Computed values

crystal & space group & method & remark & V/N [Å³ per atom] & experiment \\
\hline
Sc$_{4}$O$_{3}$Se$_{2}$S & C2, #5 & r²SCAN+D3(BJ) & - & 16.5 & - \\
In3Al2GaP3As3 & P31m & PET-OMat-S (machine-learned potential) & - & 25.0 & - \\
InGa$_{3}$Al$_{2}$P$_{6}$ & P1, #1 & PBE & - & 21.7 & - \\
Bi2Sb2S3Se3 & Cm & rev-vdW-DF2 & - & 26.6 & - \\
KFe2As2 & I4/mmm & PBEsol & - & 18.9 & - \\
Fe$_{2}$Co$_{2}$Ni$_{3}$Pt & I4mm, #107 & PET-OMat-S (machine-learned potential) & - & 11.7 & - \\
Cd$_{3}$S$_{2}$Se & P-3m1, #164 & r2SCAN & - & 21.2 & - \\
HgAl$_{2}$Te$_{4}$ & C2, #5 & MACE-MPA-0+D3(BJ) (machine-learned potential) & - & 32.2 & - \\
As & Cmce, #64 & PBE+D3(BJ) & - & 21.7 & volume = 22.13 Å³/atom (diffraction) \\
TaWC2 & P4/mmm & PET-OMAD-S (machine-learned potential) & - & 10.6 & - \\
rhombohedral Bi & - & PET-MAD-S 1.6 (machine-learned potential) & - & 36.8 & volume = 35.07 Å³/atom (78 K, diffraction) \\
HfO2 & P42/nmc & PBE & - & 11.2 & HfO2 (P21/c): volume = 11.53 Å³/atom (diffraction) \\
HfZr$_{2}$TiO$_{8}$ & I-42m, #121 & PBE & - & 11.2 & - \\
rock-salt InP & Fm-3m & PBE & - & 21.1 & InP (F-43m): volume = 25.27 Å³/atom (diffraction) \\
Ta$_{2}$PdSe$_{6}$ & C2/m, #12 & rev-vdW-DF2 & - & 22.2 & - \\
InGaPAs & Pmn21 & SevenNet-l3i5+D3(BJ) (machine-learned potential) & - & 24.2 & - \\
KNa$_{2}$Nb$_{3}$O$_{9}$ & P3m1, #156 & PBE & - & 12.9 & - \\
YInH$_{6}$O$_{6}$ & P-6, #174 & SevenNet-l3i5+D3(BJ) (machine-learned potential) & - & 8.6 & - \\
ordered GeTe$_{0.5}$Se$_{0.5}$ & Pm, #6 & PET-OMAD-S (machine-learned potential) & - & 24.7 & - \\
BiSbSeTe2 & P2/m & PBE+D3(BJ) & - & 30.6 & - \\
LiBeAs & P4/nmm, #129 & PET-OMat-S (machine-learned potential) & - & 14.5 & volume = 14.57 Å³/atom (diffraction) \\
Hf3ZrAl12 & Amm2 & r2SCAN & - & 16.9 & - \\
CsErSe3S & Aem2 & PBEsol & not the ground state & 27.2 & - \\
BaLu$_{2}$Zr & P-6m2, #187 & PBEsol & - & 30.2 & - \\
spinel Sc$_{2}$ZnO$_{4}$ & - & MACE-MPA-0 (machine-learned potential) & - & 12.2 & - \\
La$_{2}$HfTiO$_{7}$ & Imma, #74 & PBEsol & - & 13.3 & - \\
InS & P6$_{3}$/mmc, #194 & PET-OMat-S+D3(BJ) (machine-learned potential) & - & 26.3 & InS (Pnnm): volume = 23.29 Å³/atom (diffraction) \\
MnFe$_{3}$ & Cmmm, #65 & PBEsol & - & 10.8 & - \\
Ge$_{3}$Hf$_{3}$N$_{8}$ & C2, #5 & PET-MAD-S 1.6+D3(BJ) (machine-learned potential) & - & 12.3 & - \\
NiPd & R-3m, #166 & LDA & - & 12.4 & - \\
MgSiN$_{2}$ & R3m, #160 & r²SCAN+rVV10 & - & 10.7 & - \\
In$_{2}$Ga$_{3}$AlP$_{6}$ & Cm, #8 & PBEsol & - & 21.8 & - \\